Relaxed structures from a DFT study of Cd on Mg's site in MgF2 (P42/mnm)

They can include metastable forms and reference structures, such as a clean host or a free molecule. Learned potentials proposed many of the starting structures, and made any amorphous part.

A periodic cell (CdF128Mg63, charge -1, atomic moments summing to 0.6 μB), relaxed in r2SCAN:
192
Lattice="-9.2388 -9.2388 0 9.2388 -9.2388 0 0 -9.2388 12.1788" pbc="T T T"
Cd -0.197 -18.233 0
F -1.465 -15.205 0.001
F 3.243 -15.175 0.001
Mg 0 -13.876 0.001
Mg 4.621 -13.846 0.001
F -3.228 -12.451 0.001
F 1.402 -12.468 0.001
F 5.969 -12.489 0
F -6.01 -10.634 0.001
F -1.397 -10.634 0.001
F 3.213 -10.642 0.001
Mg -4.637 -9.213 0.001
Mg -0.002 -9.236 0.001
Mg 4.627 -9.249 0.001
F -7.496 -7.83 -0.001
F -3.207 -7.834 0.001
F 1.392 -7.838 0.001
F 5.971 -7.799 0
F -1.397 -6.021 0.001
F 3.204 -6.008 0
Mg -0.011 -4.6 0.002
Mg 4.586 -4.588 0.001
F 1.415 -3.23 0
F -1.471 -1.625 0.002
Mg 2.361 -16.147 1.55
F 0.905 -14.777 1.535
F -3.759 -14.733 1.518
F -5.54 -12.935 1.532
F -0.896 -12.926 1.516
F 3.712 -12.935 1.54
Mg 2.308 -11.552 1.522
Mg 6.91 -11.582 1.549
Mg -6.931 -11.54 1.537
Mg -2.313 -11.546 1.518
F 0.909 -10.15 1.515
F 5.51 -10.157 1.541
F -3.697 -10.142 1.514
F -0.907 -8.324 1.517
F 3.683 -8.34 1.512
Mg -2.309 -6.924 1.527
Mg 2.305 -6.925 1.518
F -3.707 -5.528 1.535
F 0.901 -5.54 1.519
Mg -2.378 -16.111 1.554
F -5.446 -8.285 1.57
F -0.934 -3.758 1.555
F -8.281 -10.216 1.759
F -1.089 -17.424 2.021
Mg -0.01 -13.853 3.046
Mg 4.621 -13.855 3.049
F 1.398 -12.46 3.044
F -3.226 -12.449 3.045
F -1.404 -10.633 3.037
F 3.205 -10.633 3.046
Mg -0.002 -9.237 3.029
Mg 4.6 -9.229 3.047
F 1.397 -7.838 3.037
F 3.208 -6.014 3.046
Mg 0.012 -18.493 3.133
F 1.439 -17.078 3.08
F -3.368 -16.978 3.092
F 3.226 -15.233 3.075
F -1.501 -15.123 3.088
Mg -4.633 -13.847 3.06
F -7.799 -12.518 3.077
F 6.007 -12.47 3.07
F -5.961 -10.67 3.077
F 7.829 -10.673 3.086
Mg -4.597 -9.246 3.057
F -3.196 -7.846 3.058
F -1.393 -6.028 3.055
Mg 0.006 -4.628 3.056
F 0.909 -10.153 4.54
F -0.906 -8.326 4.544
F 0.916 -19.405 4.645
F 3.726 -17.562 4.579
Mg -2.318 -16.163 4.563
Mg 2.311 -16.171 4.582
F -3.727 -14.752 4.59
F 0.904 -14.769 4.568
F 5.53 -14.768 4.567
F 8.326 -12.958 4.582
F -5.528 -12.947 4.588
F -0.891 -12.918 4.576
F 3.71 -12.943 4.568
Mg -6.924 -11.554 4.573
Mg -2.309 -11.55 4.562
Mg 2.309 -11.551 4.566
Mg 6.927 -11.549 4.583
F -3.693 -10.144 4.581
F 5.521 -10.146 4.567
F 3.675 -8.346 4.577
Mg -2.308 -6.927 4.575
Mg 2.308 -6.928 4.563
F 0.901 -5.545 4.579
F -0.913 -17.559 4.665
Mg 0.002 -9.241 6.048
Mg -0.001 -23.099 6.096
F -1.405 -19.877 6.109
Mg 0 -18.48 6.132
Mg 4.618 -18.478 6.095
F -3.23 -17.068 6.093
F 1.404 -17.081 6.108
F 6.009 -17.071 6.088
F -6.023 -15.252 6.087
F 3.214 -15.254 6.093
F -1.41 -15.243 6.091
F 7.828 -15.245 6.089
Mg -4.621 -13.855 6.1
Mg 0 -13.858 6.086
Mg 4.617 -13.857 6.081
F -7.828 -12.473 6.099
F -3.221 -12.454 6.088
F 1.411 -12.471 6.083
F 6.015 -12.454 6.094
F -6.013 -10.647 6.099
F -1.401 -10.64 6.072
F 3.229 -10.646 6.081
Mg 4.62 -9.237 6.085
F 1.406 -7.842 6.072
F 0.922 -10.163 7.536
F -0.911 -8.32 7.516
F -0.891 -22.155 7.605
Mg -2.31 -20.788 7.619
Mg 2.308 -20.79 7.616
F -3.692 -19.381 7.599
F 0.908 -19.394 7.64
F -5.51 -17.561 7.601
F -0.907 -17.565 7.637
F 3.675 -17.587 7.603
Mg -6.925 -16.17 7.598
Mg -2.306 -16.164 7.606
Mg 2.309 -16.168 7.617
Mg 6.922 -16.164 7.618
F -8.335 -14.771 7.613
F -3.707 -14.766 7.614
F 0.902 -14.785 7.603
F 5.511 -14.755 7.588
F -0.911 -12.958 7.602
F -5.527 -12.941 7.613
F 3.712 -12.948 7.593
Mg 2.319 -11.552 7.608
Mg -2.309 -11.549 7.598
F -3.719 -10.149 7.613
Mg 0.017 -9.253 9.047
Mg -0.011 -23.092 9.134
F -3.225 -21.689 9.136
F 1.398 -21.701 9.137
F -1.404 -19.872 9.145
F 3.207 -19.875 9.136
Mg -4.595 -18.483 9.124
Mg 4.601 -18.47 9.132
F -7.794 -17.077 9.098
F -3.194 -17.084 9.122
F 1.396 -17.078 9.142
F 5.875 -16.983 9.088
F -1.391 -15.266 9.128
F 3.209 -15.254 9.135
F -6.012 -15.23 9.105
F 7.735 -15.12 9.093
Mg -4.617 -13.853 9.132
Mg 0.008 -13.867 9.127
Mg 4.608 -13.848 9.12
F -3.231 -12.467 9.111
F 1.444 -12.518 9.104
F -1.407 -10.671 9.095
F 3.282 -10.67 9.104
Mg -0.002 -18.477 9.152
F 8.159 -17.416 10.158
F 0.962 -10.214 10.421
F 0.904 -24.015 10.645
F 3.713 -22.174 10.641
F 5.512 -19.395 10.638
F -5.442 -17.521 10.61
Mg -6.877 -16.145 10.629
Mg 6.863 -16.112 10.627
F -3.707 -14.766 10.646
F -0.932 -12.997 10.627
F 3.702 -12.934 10.647
Mg -2.327 -11.581 10.632
Mg 2.31 -11.54 10.643
F -0.895 -22.166 10.665
Mg -2.312 -20.787 10.663
Mg 2.308 -20.791 10.659
F -3.695 -19.382 10.666
F 0.909 -19.389 10.665
F -0.907 -17.563 10.664
F 3.682 -17.583 10.668
Mg -2.309 -16.163 10.654
Mg 2.305 -16.165 10.662
F 0.902 -14.779 10.664
F 5.481 -14.734 10.663

A periodic cell (CdF52Mg25, charge -2), relaxed in r2SCAN with forces of up to 0.13 eV/Å left:
78
Lattice="9.2388 0 -3.0447 0 4.6194 -9.1341 4.6194 9.2388 0" pbc="T T T"
Mg 6.943 6.913 -10.629
F 10.152 8.394 -10.6
F 8.363 10.125 -10.632
Mg 11.486 11.581 -10.631
F 10.128 13.001 -10.561
F 8.284 5.593 -10.46
Cd 5.077 13.372 -9.3
Mg 4.641 9.264 -9.165
Mg 4.579 4.663 -9.104
Mg 9.193 4.679 -9.069
F 5.96 6.068 -9.077
F 10.628 6.087 -9.084
F 1.352 6.374 -9.12
F 3.258 7.9 -9.14
F 7.798 7.881 -9.081
Mg 9.224 9.247 -9.105
F 6.19 10.438 -9.116
F 10.625 10.648 -9.104
F 8.034 12.329 -9.083
F 12.41 12.487 -9.093
F 3.715 10.229 -7.667
F 12.931 10.213 -7.696
F 5.544 3.781 -7.597
F 3.672 5.549 -7.567
F 8.303 5.591 -7.556
Mg 2.28 6.983 -7.601
Mg 6.891 6.965 -7.56
Mg 11.549 6.96 -7.61
F 5.469 8.32 -7.629
F 10.13 8.342 -7.588
F 8.345 10.13 -7.581
Mg 6.965 11.531 -7.605
Mg 11.521 11.589 -7.594
F 1.109 3.582 -6.982
Mg 4.577 9.308 -6.173
F 7.776 3.307 -6.098
Mg 4.636 4.624 -6.067
Mg 9.206 4.673 -6.06
F 10.639 6.047 -6.091
F 3.166 7.908 -6.108
Mg 9.204 9.262 -6.064
F 6.114 10.531 -6.071
F 10.57 10.692 -6.115
F 3.375 3.133 -6.039
F 6.016 6.018 -6.047
F 7.81 7.862 -6.05
F 12.881 10.242 -4.856
F 5.441 8.315 -4.827
Mg 2.296 2.342 -4.592
Mg 6.936 2.307 -4.566
F 5.515 3.674 -4.567
F 10.152 3.78 -4.6
F 3.726 5.548 -4.553
F 8.321 5.551 -4.574
Mg 11.536 6.961 -4.569
F 10.137 8.357 -4.636
F 0.895 3.752 -4.454
Mg 6.872 6.997 -4.45
F 8.322 10.137 -4.5
Mg 4.602 9.275 -3.155
F 1.393 1.454 -3.097
F 3.219 3.244 -3.05
F 6.205 5.729 -3.059
F 8.141 7.67 -3.054
F 3.182 7.867 -3.089
F 6.016 1.415 -3.036
F 7.825 3.225 -3.032
Mg 4.648 4.591 -3.045
Mg 9.218 4.61 -3.044
F 10.627 5.96 -3.046
F 12.07 7.921 -3.016
Mg 9.305 9.217 -3.025
F 5.86 8.017 -2.582
F 3.743 5.566 -1.553
F 3.687 0.923 -1.523
Mg 2.28 2.344 -1.539
F 5.495 3.647 -1.52
Mg 6.979 6.914 -1.506

A periodic cell (CdF52Mg25), relaxed in HSE06:
78
Lattice="9.2388 0 -3.0447 0 4.6194 -9.1341 4.6194 9.2388 0" pbc="T T T"
Mg 6.89 6.953 -10.635
F 10.158 8.322 -10.641
F 8.33 10.114 -10.647
Mg 11.496 11.501 -10.632
F 10.132 12.934 -10.637
F 8.265 5.585 -10.454
Mg 4.607 4.634 -9.132
Mg 9.238 4.617 -9.058
F 10.65 6.033 -9.13
F 1.528 6.13 -9.136
F 5.971 6.055 -9.115
F 3.265 7.883 -9.135
F 7.808 7.865 -9.118
Mg 9.238 9.21 -9.124
Mg 4.634 9.28 -9.138
F 10.616 10.619 -9.112
F 6.012 10.688 -9.134
F 12.441 12.448 -9.134
F 7.819 12.478 -9.136
F 12.95 10.162 -7.65
F 5.521 3.716 -7.625
F 3.713 5.537 -7.596
F 8.318 5.535 -7.574
Mg 6.921 6.934 -7.606
Mg 2.364 6.975 -7.588
F 10.148 8.319 -7.602
F 5.54 8.353 -7.621
F 8.331 10.131 -7.618
F 3.704 10.152 -7.607
Mg 6.97 11.532 -7.594
Mg 11.537 11.552 -7.612
F 0.975 3.66 -7.415
F 3.268 3.195 -6.071
F 7.801 3.248 -6.102
Mg 4.629 4.621 -6.091
Mg 9.225 4.605 -6.071
F 6.019 6.022 -6.089
F 10.625 5.998 -6.109
F 7.845 7.834 -6.089
F 3.238 7.859 -6.068
Mg 9.235 9.237 -6.087
Mg 4.638 9.252 -6.107
F 6.06 10.611 -6.077
F 10.593 10.664 -6.108
F 12.887 10.2 -4.771
Mg 2.326 2.305 -4.566
Mg 6.891 2.327 -4.586
F 5.531 3.727 -4.558
F 10.159 3.704 -4.572
F 3.715 5.539 -4.577
F 8.323 5.503 -4.556
Mg 2.311 6.929 -4.566
Mg 6.943 6.922 -4.572
Mg 11.5 6.882 -4.589
F 5.546 8.322 -4.605
F 10.149 8.32 -4.583
F 8.343 10.141 -4.552
F 0.912 3.694 -4.527
F 3.246 3.239 -3.067
Mg 4.623 4.65 -3.054
F 6.053 5.995 -3.06
F 7.89 7.804 -3.062
Mg 4.627 9.237 -3.121
Cd 9.235 0.006 -3.044
F 1.424 1.408 -3.044
F 6.048 1.377 -3.043
F 7.854 3.165 -3.044
Mg 9.23 4.577 -3.04
F 10.599 5.973 -3.044
F 12.336 7.727 -3.042
F 3.214 7.824 -3.047
Mg 9.258 9.222 -3.046
F 5.597 8.275 -1.717
F 3.734 0.924 -1.542
Mg 2.369 2.356 -1.546
F 5.532 3.743 -1.533
F 3.704 5.534 -1.536
Mg 6.972 6.906 -1.542

A periodic cell (CdF52Mg25, charge -1, net moment 1 μB), relaxed in HSE06 with forces of up to 0.12 eV/Å left:
78
Lattice="9.2388 0 -3.0447 0 4.6194 -9.1341 4.6194 9.2388 0" pbc="T T T"
Mg 6.873 6.97 -10.623
F 10.133 8.29 -10.635
F 8.348 10.147 -10.649
Mg 11.525 11.506 -10.632
F 10.145 12.934 -10.631
F 8.176 5.667 -10.186
Mg 9.257 4.598 -9.054
Mg 4.593 4.655 -9.134
F 1.761 6.037 -9.139
F 10.688 6.016 -9.112
F 5.906 6.109 -9.088
F 3.264 7.945 -9.134
F 7.752 7.956 -9.096
Mg 9.23 9.229 -9.126
Mg 4.643 9.301 -9.133
F 10.633 10.607 -9.119
F 6.048 10.659 -9.137
F 12.44 12.432 -9.104
F 7.837 12.484 -9.137
F 12.975 10.155 -7.686
F 5.52 3.716 -7.646
F 3.768 5.558 -7.553
Mg 6.937 6.928 -7.616
Mg 2.378 6.963 -7.592
F 5.538 8.345 -7.61
F 10.136 8.316 -7.607
F 3.726 10.147 -7.588
F 8.336 10.16 -7.619
Mg 11.551 11.542 -7.603
Mg 6.953 11.562 -7.6
F 8.366 5.563 -7.534
F 0.968 3.628 -7.369
F 3.282 3.198 -6.063
F 7.744 3.338 -6.12
Mg 4.654 4.615 -6.093
Mg 9.238 4.602 -6.06
F 6.057 6.009 -6.082
F 10.656 5.982 -6.094
F 7.845 7.85 -6.09
F 3.232 7.867 -6.072
Mg 4.653 9.246 -6.109
Mg 9.232 9.25 -6.098
F 6.101 10.581 -6.071
F 10.529 10.713 -6.133
F 12.814 10.29 -5.042
Mg 2.341 2.303 -4.57
Mg 6.89 2.344 -4.598
F 5.518 3.724 -4.557
F 10.14 3.665 -4.56
F 3.741 5.549 -4.58
F 8.36 5.524 -4.554
Mg 2.316 6.926 -4.569
Mg 6.964 6.923 -4.569
Mg 11.532 6.886 -4.58
F 5.551 8.3 -4.621
F 10.161 8.318 -4.603
F 8.364 10.14 -4.552
F 0.913 3.678 -4.503
F 1.473 1.389 -3.065
F 6.037 1.404 -3.055
F 3.243 3.254 -3.068
Mg 4.634 4.655 -3.057
F 6.091 5.969 -3.072
F 3.212 7.809 -3.074
F 7.916 7.806 -3.072
Mg 4.656 9.216 -3.118
Mg 9.293 9.214 -3.055
Cd 9.084 0.216 -3.044
F 7.796 3.239 -3.04
Mg 9.23 4.573 -3.031
F 10.596 5.942 -3.04
F 12.361 7.635 -3.039
F 5.597 8.243 -1.759
F 3.797 0.943 -1.583
F 3.725 5.533 -1.556
Mg 2.391 2.341 -1.546
F 5.514 3.745 -1.533
Mg 6.962 6.934 -1.538

A periodic cell (CdF52Mg25, charge -2), relaxed in HSE06 with forces of up to 0.17 eV/Å left:
78
Lattice="9.2388 0 -3.0447 0 4.6194 -9.1341 4.6194 9.2388 0" pbc="T T T"
F 8.342 10.136 -10.665
Mg 11.546 11.616 -10.655
Mg 6.836 6.937 -10.63
F 10.175 8.337 -10.615
F 10.102 12.973 -10.597
F 7.932 5.454 -10.187
Mg 9.221 4.576 -9.112
Mg 4.41 4.775 -9.128
F 2.548 5.572 -9.142
F 10.626 6.011 -9.104
F 5.8 6.178 -9.063
F 7.783 7.884 -9.113
F 3.161 7.954 -9.125
Mg 9.23 9.238 -9.141
Mg 4.599 9.273 -9.112
F 6.03 10.617 -9.139
F 10.616 10.64 -9.143
F 7.891 12.368 -9.123
F 12.479 12.371 -9.07
F 5.521 3.769 -7.67
F 12.936 10.136 -7.656
F 8.346 5.544 -7.55
Mg 2.342 6.863 -7.622
Mg 6.902 6.904 -7.607
F 10.146 8.336 -7.61
F 5.518 8.353 -7.584
F 8.284 10.115 -7.635
F 3.711 10.184 -7.601
Mg 11.509 11.547 -7.614
Mg 6.914 11.55 -7.607
F 0.951 3.628 -7.409
F 3.899 5.684 -7.29
F 10.443 10.788 -6.164
F 3.281 3.176 -6.073
F 7.792 3.28 -6.103
Mg 9.259 4.625 -6.074
F 10.657 6.017 -6.085
F 7.837 7.843 -6.101
F 3.175 7.882 -6.079
Mg 4.599 9.251 -6.094
Mg 9.215 9.259 -6.122
F 6.06 10.589 -6.061
Mg 4.709 4.559 -6.039
F 6.13 5.961 -6.024
F 12.567 10.042 -5.058
F 10.159 8.315 -4.662
Mg 2.331 2.303 -4.564
Mg 6.923 2.323 -4.596
F 10.186 3.717 -4.594
F 3.727 5.505 -4.556
F 8.383 5.536 -4.552
Mg 2.311 6.903 -4.586
Mg 6.976 6.93 -4.55
Mg 11.598 6.965 -4.561
F 5.544 8.299 -4.622
F 8.342 10.12 -4.579
F 0.915 3.698 -4.531
F 5.514 3.682 -4.511
Cd 9.314 0.834 -3.05
F 1.415 1.384 -3.083
F 6.11 1.373 -3.101
F 3.188 3.27 -3.06
F 6.074 5.968 -3.067
F 3.268 7.727 -3.119
F 7.924 7.807 -3.064
Mg 4.633 9.183 -3.077
Mg 9.361 9.186 -3.103
F 7.703 3.351 -3.027
Mg 4.609 4.64 -3.027
Mg 9.271 4.568 -3.036
F 10.623 6.014 -3.043
F 12.36 7.846 -3.04
F 3.944 1.08 -1.826
F 5.596 8.234 -1.732
Mg 2.357 2.242 -1.518
F 5.473 3.727 -1.506
F 3.726 5.554 -1.518
Mg 6.948 6.924 -1.525

A periodic cell (CdF52Mg25, charge +1, net moment 1 μB), relaxed in HSE06 with forces of up to 0.43 eV/Å left:
78
Lattice="9.2388 0 -3.0447 0 4.6194 -9.1341 4.6194 9.2388 0" pbc="T T T"
Cd 9.234 4.621 -12.164
Mg 6.857 6.991 -10.663
F 10.173 8.308 -10.655
F 10.135 12.928 -10.653
F 8.33 5.536 -10.577
F 8.353 10.099 -10.645
Mg 11.492 11.494 -10.603
F 6.03 6.02 -9.154
F 7.843 7.808 -9.155
Mg 4.622 4.627 -9.136
F 10.644 6.021 -9.144
F 1.467 6.063 -9.138
F 3.224 7.849 -9.139
Mg 9.257 9.188 -9.119
Mg 4.613 9.271 -9.139
F 10.615 10.618 -9.106
F 6.001 10.69 -9.139
F 7.804 12.486 -9.14
F 12.434 12.476 -9.146
Mg 9.285 4.57 -9.023
F 12.946 10.188 -7.682
F 5.514 3.717 -7.625
F 3.716 5.544 -7.616
F 8.336 5.522 -7.596
Mg 6.932 6.924 -7.609
Mg 2.38 6.975 -7.563
F 5.533 8.336 -7.646
F 10.151 8.307 -7.596
F 8.328 10.113 -7.631
F 3.705 10.16 -7.619
Mg 6.979 11.52 -7.588
Mg 11.528 11.563 -7.609
F 0.96 3.655 -7.445
F 3.26 3.201 -6.075
F 7.798 3.252 -6.097
Mg 4.624 4.626 -6.093
Mg 9.216 4.608 -6.058
F 6.023 6.024 -6.091
F 10.625 5.995 -6.116
F 7.841 7.833 -6.089
F 3.24 7.864 -6.063
Mg 4.648 9.25 -6.12
Mg 9.237 9.233 -6.087
F 6.064 10.606 -6.082
F 10.603 10.657 -6.103
F 12.905 10.2 -4.732
Mg 2.334 2.293 -4.571
Mg 6.885 2.336 -4.589
F 5.536 3.745 -4.55
F 10.159 3.698 -4.56
F 3.712 5.551 -4.582
Mg 2.312 6.93 -4.569
Mg 6.931 6.935 -4.572
Mg 11.483 6.883 -4.614
F 5.528 8.335 -4.583
F 10.146 8.313 -4.564
F 8.349 10.14 -4.553
F 0.916 3.671 -4.498
F 8.329 5.522 -4.532
Mg 4.577 9.288 -3.16
F 3.247 3.24 -3.074
Mg 4.607 4.669 -3.061
F 1.428 1.382 -3.031
F 6.055 1.374 -3.039
F 7.86 3.17 -3.04
Mg 9.251 4.585 -3.039
F 6.021 6.05 -3.026
F 10.638 6.01 -3.039
F 3.219 7.836 -3.034
F 7.833 7.836 -3.025
F 12.396 7.795 -3.041
Mg 9.242 9.231 -3.043
Mg 2.373 2.365 -1.576
F 5.532 8.322 -1.603
F 3.726 0.928 -1.526
F 5.51 3.76 -1.534
F 3.691 5.55 -1.525
Mg 7.006 6.866 -1.516

A periodic cell (CdF52Mg25), relaxed in DD-RSH-CAM with forces of up to 0.11 eV/Å left:
78
Lattice="9.2388 0 -3.0447 0 4.6194 -9.1341 4.6194 9.2388 0" pbc="T T T"
Mg 6.9 6.946 -10.627
F 10.149 8.331 -10.64
F 8.329 10.115 -10.647
Mg 11.497 11.502 -10.64
F 10.123 12.941 -10.641
F 8.28 5.571 -10.466
Mg 4.609 4.632 -9.131
Mg 9.238 4.619 -9.056
F 10.66 6.041 -9.13
F 1.528 6.133 -9.136
F 5.984 6.054 -9.113
F 3.265 7.881 -9.135
F 7.808 7.858 -9.114
Mg 9.235 9.217 -9.123
Mg 4.636 9.274 -9.14
F 10.624 10.628 -9.121
F 6.019 10.691 -9.135
F 12.432 12.44 -9.134
F 7.808 12.47 -9.136
F 12.958 10.151 -7.652
F 5.512 3.72 -7.622
F 3.722 5.531 -7.597
F 8.329 5.526 -7.573
Mg 6.923 6.933 -7.605
Mg 2.362 6.974 -7.597
F 10.141 8.327 -7.606
F 5.535 8.36 -7.62
F 3.714 10.145 -7.61
F 8.333 10.133 -7.616
Mg 6.961 11.537 -7.585
Mg 11.538 11.549 -7.615
F 0.96 3.668 -7.421
F 3.258 3.192 -6.068
F 7.8 3.239 -6.106
Mg 4.627 4.622 -6.089
Mg 9.227 4.607 -6.07
F 6.027 6.027 -6.09
F 10.634 6.008 -6.102
F 3.229 7.849 -6.077
F 7.837 7.83 -6.088
Mg 9.235 9.236 -6.09
Mg 4.637 9.25 -6.108
F 6.062 10.62 -6.072
F 10.604 10.666 -6.11
F 12.901 10.19 -4.759
Mg 2.326 2.308 -4.562
Mg 6.901 2.322 -4.594
F 5.529 3.724 -4.562
F 10.149 3.712 -4.568
F 3.722 5.531 -4.572
F 8.328 5.497 -4.557
Mg 2.312 6.929 -4.567
Mg 6.94 6.924 -4.573
Mg 11.501 6.882 -4.581
F 5.534 8.331 -4.605
F 10.141 8.326 -4.581
F 8.352 10.138 -4.557
F 0.904 3.706 -4.527
F 3.239 3.23 -3.057
Mg 4.627 4.641 -3.055
F 6.053 6.001 -3.064
F 7.878 7.803 -3.065
Mg 4.626 9.238 -3.122
F 1.432 1.417 -3.044
F 6.057 1.385 -3.043
F 7.845 3.164 -3.043
Mg 9.228 4.583 -3.038
F 10.598 5.976 -3.042
F 12.335 7.725 -3.042
F 3.203 7.815 -3.048
Mg 9.253 9.225 -3.048
F 5.582 8.286 -1.71
Mg 6.962 6.912 -1.551
F 3.741 0.917 -1.538
Mg 2.366 2.355 -1.538
F 5.534 3.742 -1.532
F 3.714 5.527 -1.538
Cd 0.001 0.003 0

A periodic cell (CdF52Mg25, charge -1, net moment 1 μB), relaxed in DD-RSH-CAM with forces of up to 0.12 eV/Å left:
78
Lattice="9.2388 0 -3.0447 0 4.6194 -9.1341 4.6194 9.2388 0" pbc="T T T"
Mg 6.88 6.964 -10.615
F 10.133 8.307 -10.633
F 8.347 10.14 -10.647
Mg 11.519 11.499 -10.633
F 10.134 12.937 -10.635
F 8.173 5.664 -10.158
Mg 4.598 4.653 -9.132
F 10.697 6.03 -9.108
F 1.782 6.073 -9.138
F 5.916 6.109 -9.083
F 3.274 7.947 -9.134
F 7.756 7.944 -9.09
Mg 9.226 9.231 -9.124
Mg 4.648 9.301 -9.136
F 10.633 10.613 -9.121
F 6.054 10.668 -9.137
F 12.431 12.419 -9.103
F 7.831 12.476 -9.137
Mg 9.252 4.602 -9.042
F 12.977 10.147 -7.699
F 5.511 3.722 -7.641
F 3.774 5.55 -7.553
Mg 6.935 6.931 -7.613
Mg 2.387 6.968 -7.592
F 10.131 8.324 -7.608
F 5.536 8.357 -7.609
F 3.732 10.138 -7.593
F 8.339 10.153 -7.616
Mg 11.547 11.541 -7.606
Mg 6.953 11.562 -7.593
F 8.365 5.554 -7.523
F 0.976 3.628 -7.335
F 3.278 3.194 -6.059
F 7.747 3.323 -6.124
Mg 4.653 4.617 -6.092
Mg 9.235 4.603 -6.058
F 6.059 6.018 -6.082
F 10.657 5.991 -6.094
F 7.84 7.845 -6.089
F 3.231 7.858 -6.072
Mg 4.654 9.248 -6.113
Mg 9.233 9.25 -6.097
F 6.102 10.593 -6.065
F 10.538 10.712 -6.137
F 12.807 10.286 -5.07
Mg 2.343 2.306 -4.567
Mg 6.893 2.339 -4.605
F 5.518 3.728 -4.563
F 10.14 3.682 -4.561
F 3.746 5.539 -4.575
F 8.358 5.516 -4.556
Mg 2.318 6.926 -4.569
Mg 6.962 6.923 -4.573
Mg 11.527 6.878 -4.579
F 5.547 8.311 -4.626
F 10.149 8.321 -4.599
F 8.368 10.135 -4.557
F 0.911 3.69 -4.499
F 1.481 1.404 -3.068
F 6.029 1.42 -3.054
F 3.244 3.247 -3.066
Mg 4.641 4.648 -3.058
F 6.091 5.979 -3.078
F 3.203 7.795 -3.077
F 7.907 7.802 -3.077
Mg 4.65 9.222 -3.132
Mg 9.286 9.22 -3.054
Cd 9.11 0.184 -3.043
F 7.782 3.244 -3.04
Mg 9.223 4.574 -3.031
F 10.588 5.94 -3.041
F 12.333 7.608 -3.039
F 5.603 8.242 -1.794
F 3.801 0.934 -1.577
F 3.732 5.524 -1.56
Mg 2.398 2.347 -1.544
F 5.519 3.749 -1.531
Mg 6.959 6.935 -1.545

A periodic cell (CdF52Mg25, charge -2), relaxed in DD-RSH-CAM with forces of up to 0.11 eV/Å left:
78
Lattice="9.2388 0 -3.0447 0 4.6194 -9.1341 4.6194 9.2388 0" pbc="T T T"
F 8.336 10.124 -10.658
Mg 11.517 11.592 -10.658
Mg 6.839 6.934 -10.621
F 10.17 8.364 -10.605
F 10.09 12.971 -10.612
F 7.962 5.495 -10.157
Mg 9.213 4.583 -9.083
Mg 4.411 4.778 -9.126
F 2.639 5.653 -9.141
F 10.647 6.023 -9.084
F 5.818 6.17 -9.057
F 7.766 7.886 -9.101
F 3.175 7.975 -9.124
Mg 9.223 9.236 -9.139
Mg 4.601 9.292 -9.117
F 6.03 10.637 -9.138
F 10.606 10.647 -9.136
F 7.848 12.39 -9.127
F 12.437 12.385 -9.082
F 12.942 10.136 -7.679
F 5.496 3.763 -7.649
Mg 2.365 6.877 -7.609
Mg 6.898 6.913 -7.601
F 10.132 8.341 -7.612
F 5.506 8.364 -7.593
F 8.297 10.118 -7.633
F 3.713 10.174 -7.598
Mg 6.92 11.55 -7.593
Mg 11.504 11.553 -7.622
F 8.336 5.535 -7.531
F 0.962 3.603 -7.325
F 3.896 5.67 -7.275
F 10.476 10.759 -6.174
F 3.282 3.167 -6.058
F 7.774 3.276 -6.109
Mg 9.25 4.621 -6.067
F 10.646 6.023 -6.093
F 7.831 7.839 -6.098
F 3.186 7.873 -6.069
Mg 4.607 9.253 -6.1
Mg 9.215 9.256 -6.125
F 6.072 10.587 -6.058
Mg 4.698 4.572 -6.031
F 6.122 5.984 -6.026
F 12.612 10.091 -5.077
F 10.152 8.325 -4.658
Mg 2.33 2.303 -4.567
Mg 6.917 2.319 -4.605
F 10.185 3.741 -4.6
F 8.37 5.518 -4.555
Mg 2.315 6.907 -4.578
Mg 6.97 6.927 -4.553
Mg 11.569 6.938 -4.566
F 5.533 8.306 -4.631
F 8.361 10.123 -4.594
F 0.9 3.701 -4.515
F 5.517 3.69 -4.526
F 3.74 5.505 -4.535
F 1.44 1.395 -3.095
F 6.114 1.38 -3.102
F 3.206 3.255 -3.068
F 6.082 5.961 -3.075
F 3.23 7.746 -3.107
F 7.925 7.791 -3.083
Mg 4.627 9.194 -3.104
Mg 9.353 9.191 -3.109
Cd 9.362 0.744 -3.041
F 7.701 3.324 -3.03
Mg 4.622 4.632 -3.03
Mg 9.255 4.552 -3.036
F 10.6 5.99 -3.045
F 12.308 7.787 -3.045
F 3.948 1.064 -1.841
F 5.609 8.212 -1.815
Mg 2.384 2.255 -1.527
F 5.473 3.733 -1.501
F 3.729 5.545 -1.532
Mg 6.95 6.922 -1.541
